DFT results

Task: estimate the MEAM (force field) result for MoPt₅ (No. 189).
Answer: atomic volume 14.9 A^3/atom

Task: estimate the r2SCAN result for La₃P₂S (No. 164).
Answer: atomic volume 27.2 A^3/atom

Task: estimate the PBEsol+U result for ilmenite-type ZnSiO3 (R-3).
Answer: atomic volume 8.8 A^3/atom
In the lab, ZnSiO3 (C2/c) shows a volume of 11.05 Å³/atom (diffraction).

Task: estimate the PET-MAD-S 1.6 (machine-learned potential) result for ZrGe2 (P6222).
Answer: atomic volume 18.4 A^3/atom
Experimentally, ZrGe2 (Cmcm) has a volume of 17.78 Å³/atom (diffraction).